Computed values

(10-10)-oriented trigonal In2Sn7 surface (P-31m), 19.7 Å film by BEEF-vdW → work function φ 4.14 eV
(010)-oriented monoclinic La6GeTe5 surface (C2/m), 6.7 Å film by r2SCAN+rVV10 (remark: doubtful: it includes the strain energy of another functional's geometry) → surface energy 0.83 J m⁻²
triclinic FeN4 (P-1) by DFT (LDA) → magnetic moment per atom 0.02 μB/atom
La4RhPd (P4/mcc) by DFT (PBEsol) (remark: without LO-TO splitting) → highest phonon wavenumber at q = 0 (without LO–TO splitting) 141 1/cm
tetragonal Hf2Rh2Au (P4/mbm) by MACE-MPA-0 (machine-learned potential) → volume per atom 17.9 Å^3/atom
HfNb5C4 (C2/m), (100) surface, 13.2 Å film by mBEEF → work function φ 4.24 eV
(010)-oriented orthorhombic Ca3Ga2Ge2 surface (Immm), 4.4 Å film by DFT (LDA) → work function φ 2.74 eV
tetragonal MgCu2SnSe4 (P-42m), S-for-Se substitution, 1 in 16 by hybrid DFT (HSE06) (remark: doubtful: it includes the strain energy of another functional's geometry) → energy of substitution -0.14 eV
(110)-oriented tetragonal FeCoNi surface (P4/mmm), 3.5 Å film by DFT (PBEsol) → magnetic moment per atom 1.79 μB/atom
Mg2CuTeO6 (P1), neutral O vacancy (site 5 of 6), 30-atom cell, from the pure elements by r2SCAN-L (remark: doubtful: it includes the strain energy of another functional's geometry) → E_form 3.33 eV
TiNb4 (C2/m), (110) surface, 13.0 Å film by N12 → D(E) averaged from about 0.2 eV below to about 0.2 eV above EF 1.564 states/eV per atom
monoclinic ordered Sr0.5Ca0.5UO4 (P2/m) by HISS+SOC (remark: doubtful) → direction-averaged hole mass mh (harmonic mean) 2.593 m₀
τ-MnAl (P4/mmm), Sc substituting for Al, 1 in 16 by hybrid DFT (HSE06) → D(E) averaged from about 0.4 eV below to about 0.4 eV above EF 0.428 states/eV per atom, spin polarization near EF -42.52 %, net spin magnetisation per cell 58.93 Bohr magnetons, max. atomic spin moment ms 4.020 Bohr magnetons
cubic Mg2Si by revTPSS → volume per atom 21.2 Å^3/atom; vs observed: volume = 21.22 Å³/atom (diffraction)
tetragonal FeRh3Al2 (P4/mmm) by MACE-MPA-0 (machine-learned potential) → ΔHf -0.76 eV per atom
tetragonal Fe11Co5 (P4/mmm), neutral vacant Fe site (site 2 of 4), 32-atom cell by DFT (r2SCAN) → average outward relaxation of the first-neighbor shell around the defect -0.082 Å, displacement d_max of the most displaced host atom 0.082 Å
(110)-oriented monoclinic Mg2PdAu8 surface (C2/m), 3.9 Å film by hybrid DFT (HSE06) (remark: doubtful: the cells may differ in a second way, such as a distortion that only some of them made, so their differences needn't come from the stated change) → D(E) averaged from about 0.2 eV below to about 0.2 eV above EF 0.261 states/eV per atom
CsF2 (I4/mmm) by DFT (PBEsol) → volume per atom 20.4 Å^3/atom
tetragonal TlCuMnSe2 (I-4m2), Al-for-Mn substitution, 1 in 5 by GAM (remark: not the ground state) → net spin magnetisation per cell 19 Bohr magnetons, max. atomic spin moment ms 4.202 Bohr magnetons
Zr4Ti2NbN7 (R-3m) by optB86b-vdW → D(E) averaged from about 0.4 eV below to about 0.4 eV above EF 0.397 states/eV per atom
tetragonal CsCuO (I4/mmm) by vdW-DF3-opt1 → volume per atom 23.3 Å^3/atom; vs observed: CsCuO (Ama2): volume = 25.60 Å³/atom (diffraction)
TiFe2Zn20 (Fd-3m) by DFT (r2SCAN) → bulk modulus 114 GPa
orthorhombic YSc2RhAl3Si2 (Amm2), neutral Y-on-Al antisite defect (site 2 of 2), 36-atom cell, from the pure elements by DFT (PBEsol) → E_form 2.05 eV
(110)-oriented cubic NbVMo2 surface (Fm-3m), 8.8 Å film by hybrid DFT (HSE06) → theoretical band gap 0.00 eV